LiBaP (space group P-6m2), La substituting for Ba, 1 in 8 by r2SCAN (remark: doubtful: the moment doesn't fit the electron count, so bands are partly filled on this k-mesh) => net spin magnetisation per cell 0.872 Bohr magnetons, highest spin moment of any atom 0.159 Bohr magnetons
TaNb2Si2 (space group P4/mbm), (100) surface, 6.7 Å film by MS-B86bl => N(E) within ~0.2 eV of EF 0.936 states/eV per atom
RuSi4P4 (space group P1), Pb substituting for Si (site 2 of 4), 1 in 16 by DSH+SOC => calculated max. energy gap near EF 2.041 eV, calculated electronic gap between occupied and empty levels 2.041 eV [lab value: undoped RuSi4P4 (P1): optical gap = 1.9 eV (at an unstated temperature, by diffuse reflectance)]
Cr2CuAgSbS6 (space group No. 5) by HLE17 => highest spin moment of any atom 3.276 Bohr magnetons
Ta8Ga (space group No. 71) by r2SCAN => N(E) within ~0.4 eV of EF 0.863 states/eV per atom
Y2RhNiAl (space group No. 44), (100) surface, t_film = 4.1 Å by r2SCAN (remark: doubtful) => N(E) within ~0.2 eV of EF 0.717 states/eV per atom
Mg3Nb2O8 (space group No. 12), S at the O position (S_O) (next to 1 Nb), 1 in every 16 substituted by SevenNet-0 (machine-learned potential) => substitution energy 3.63 eV
Ti3Nb3GeSi2 (space group No. 189) by LDA+SOC => N(E) within ~0.4 eV of EF 0.788 states/eV per atom
La4YSe5 (space group No. 139), (110) surface, t_film = 8.9 Å by PET-OMAD-S (machine-learned potential) => surface energy γ 0.44 J/m^2
Ca3Cu2O5 (space group Immm), (010) surface, 3.8 Å film by SevenNet-0 (machine-learned potential) => surface energy γ 1.05 J/m^2
W3B (space group No. 63), neutral missing W atom (v_W) (11-fold site), periodic cell with 24 atoms by BEEF-vdW => N(E) within ~0.4 eV of EF 0.539 states/eV per atom
Ba2NF (space group R-3m) by LDA => calculated Eg^dir 0.992 eV
beta-zirconium monosilicide, Ge at the Si position (Ge_Si), 1 in every 12 substituted by rev-vdW-DF2 => N(E) within ~0.4 eV of EF 0.340 states/eV per atom
VIr3 (space group No. 194), (0001) surface, t_film = 4.3 Å by HSE06 => N(E) within ~0.2 eV of EF 0.941 states/eV per atom
Y2CI2 (space group R-3m) by r²SCAN+D3(BJ) => calculated band gap Eg 0.81 eV
LaCN2F, (110) film, about 13 Å thick (on the ordered crystal's own axes), with Cl for the outermost F by HSEsol => ionization energy 6.97 eV
Co3Cu2Al8 (space group No. 65), (110) surface, t_film = 6.5 Å by HSE06 => workfunction 4.22 eV
BaCuPS4 (space group No. 82), (100) surface, t_film = 10.1 Å by PBEsol => CBM depth below vacuum 3.03 eV
Cd2HgTe3 (space group No. 5), neutral missing Te atom (v_Te) (4-fold site), relative to the pure elements, supercell of 24 atoms by LDA (remark: doubtful: it includes the strain energy of another functional's geometry) => energy of formation 1.70 eV
IrB3 (space group No. 187), neutral missing B atom (v_B) (4-fold site), Ir-rich environment, 72 atoms per supercell by HSE06 (remark: doubtful: it includes the strain energy of another functional's geometry) => energy of formation 0.34 eV
HfAgGe2 (space group No. 129), (101) surface, t_film = 3.6 Å by PBEsol => N(E) within ~0.2 eV of EF 0.675 states/eV per atom
Ca2MgHg3O6 (space group No. 12) by r2SCAN => electron effective mass m* 0.55 mₑ
Ge5Si (space group No. 155), C at the Si position (C_Si), 1 in every 8 substituted by r2SCAN => substitution energy 2.00 eV
Pd5Ag3 (space group No. 69), (110) surface, t_film = 9.1 Å by r2SCAN => surface energy γ 1.27 J/m^2
TiMoSe4, 2D sheet by PBEsol => workfunction 5.61 eV
HfZr2NbN4 (space group No. 123), (110) surface, t_film = 4.5 Å by r2SCAN => surface energy γ 1.50 J/m^2
Sr2Ca2Au (space group No. 12), Ba at the Sr position (Ba_Sr), 1 in every 12 substituted by r2SCAN (remark: doubtful: the cells may differ in a second way, such as a distortion that only some of them made, so their differences needn't come from the stated change) => substitution energy 0.00 eV
CdHg2Se3 (space group No. 9), (010) surface, t_film = 19.5 Å by HSE06 => calculated band gap Eg 0.90 eV
Mg4MnCd3S4Te4 (space group No. 8) by HSE06 => ρ 4.109 g/cm^3, average nearest-neighbor distance ⟨dNN⟩ 2.560 Å, a-axis length 14.04 Å, b 8.700 Å, lattice parameter c 10.24 Å, β (conventional cell) 133.2 °
Hf2ZrNbS8 (space group P3m1), Br substituting for S (site 1 of 8), 1 in 32 by rVV10 => substitution energy 0.31 eV
BaHfAs2 (space group No. 166), neutral Hf antisite on the Ba site (Hf_Ba), periodic cell with 28 atoms by WC => N(E) within ~0.4 eV of EF 0.272 states/eV per atom
FeIr4ZnGa2 (space group No. 123), Sn at the Ga position (Sn_Ga) (site 1 of 2), 1 in every 8 substituted by PBEsol (remark: doubtful: the average over energy may be far from the value at the Fermi level itself, and can even change the other way) => N(E) within ~0.4 eV of EF 0.472 states/eV per atom, spin polarization ratio near the Fermi energy -43.54 %